Calculated properties

WMoSe2Te2 (space group P3m1, no. 156), biaxially strained by +2.25% in the (0001) plane by PBE+D3(BJ) → lattice constant a 3.463 Å, unit-cell parameter c 13.08 Å, D_calc 8.469 g/cm3, average nearest-neighbor distance 2.615 Å, minimum first-shell distance around Mo 2.557 Å, largest Mo–ligand distance in the first coordination shell 2.723 Å
Hf2Ti2C3N (space group R3m), at 6 GPa by PBE → lattice constant a 3.152 Å, unit-cell parameter c 30.64 Å, D_calc 9.502 g/cm3, average nearest-neighbor distance 2.198 Å, minimum first-shell distance around N 2.228 Å, largest N–ligand distance in the first coordination shell 2.249 Å
TaNiSi (space group F-43m, no. 216) by PBEsol → lattice constant a 5.611 Å, D_calc 10.07 g/cm3, average nearest-neighbor distance 2.429 Å
Fe2CoNi2 (space group I4mm, no. 107) by PBEsol → lattice constant a 2.437 Å, unit-cell parameter c 18.08 Å, D_calc 8.913 g/cm3, average nearest-neighbor distance 2.433 Å
Ca3Ga8 (space group Immm, no. 71) by r2SCAN → lattice constant a 4.266 Å, cell length b 4.295 Å, unit-cell parameter c 25.49 Å, D_calc 4.821 g/cm3, average nearest-neighbor distance 2.690 Å, minimum first-shell distance around Ca 3.230 Å
Zn2SnSiN4 (space group Pc, no. 7) by PBE → lattice constant a 5.314 Å, cell length b 6.604 Å, unit-cell parameter c 5.555 Å, D_calc 5.684 g/cm3, average nearest-neighbor distance 1.901 Å, β (conventional cell) 90.14 deg
BaCaTi2O6 (space group P4/mmm, no. 123), biaxially strained by -1.2% in the (110) plane by LDA → lattice constant a 3.872 Å, unit-cell parameter c 7.647 Å, D_calc 5.347 g/cm3, average nearest-neighbor distance 2.064 Å, minimum first-shell distance around Ba 2.711 Å, largest Ba–ligand distance in the first coordination shell 2.799 Å
phenacite-type germanium nitride, uniaxially strained by -1.6% along [0001] by PBE → lattice constant a 8.155 Å, unit-cell parameter c 3.064 Å, D_calc 5.154 g/cm3, average nearest-neighbor distance 1.845 Å, minimum first-shell distance around N 1.844 Å, largest N–ligand distance in the first coordination shell 1.864 Å; vs experiment: unstrained Ge3N4 (P63/m): a = 8.032 Å (powder diffraction); unstrained Ge3N4 (phase not stated): density = 5.25 g/cm³ (300 K)
ordered Mg0.5Hg0.5F2 (space group Cmmm, no. 65), biaxially strained by -0.8% in the (100) plane by PBE → lattice constant a 7.229 Å, cell length b 7.213 Å, unit-cell parameter c 3.274 Å, D_calc 5.854 g/cm3, average nearest-neighbor distance 2.061 Å, minimum first-shell distance around Mg 1.973 Å
Ga4AlP4As (space group Imm2, no. 44), biaxially strained by -0.8% in the (001) plane by PBEsol → lattice constant a 3.850 Å, cell length b 3.851 Å, unit-cell parameter c 27.60 Å, D_calc 4.096 g/cm3, average nearest-neighbor distance 2.362 Å, minimum first-shell distance around Al 2.363 Å
V6Ni16GeSi6 (space group Fm-3m) by PBE → lattice constant a 11.08 Å
Co4Cr4Ge7 (space group I4/mmm, no. 139) by PBE → lattice constant a 12.70 Å, unit-cell parameter c 5.049 Å
Ge2STe (space group P4/mmm) by r2SCAN → lattice constant a 4.048 Å, unit-cell parameter c 5.727 Å, D_calc 5.396 g/cm3, average nearest-neighbor distance 2.862 Å
Sr2HfO4 (space group I4/mmm), at 6 GPa by PBEsol → lattice constant a 4.016 Å, unit-cell parameter c 12.49 Å, D_calc 6.888 g/cm3, average nearest-neighbor distance 2.121 Å, average Hf-site bond length (6 nearest neighbors) 2.028 Å
NbWTe4, sheet, +1% uniaxial strain along a shortest lattice vector by LDA → lattice constant a 3.547 Å, cell length b 6.069 Å, average nearest-neighbor distance 2.718 Å, out-of-plane distance between the outermost atoms 3.815 Å, minimum first-shell distance around W 2.694 Å, largest W–ligand distance in the first coordination shell 2.730 Å
NiPtF6 (space group R-3, no. 148), biaxially strained by +0.75% in the (0001) plane by LDA → lattice constant a 4.803 Å, unit-cell parameter c 13.36 Å, D_calc 6.866 g/cm3, average nearest-neighbor distance 1.929 Å, minimum first-shell distance around Ni 1.926 Å, largest Ni–ligand distance in the first coordination shell 1.926 Å; vs experiment: unstrained NiPtF6 (LiSbF6 type, R-3): a = 4.94, c = 13.69 Å (powder), density = 6.35 g/cm³ (powder)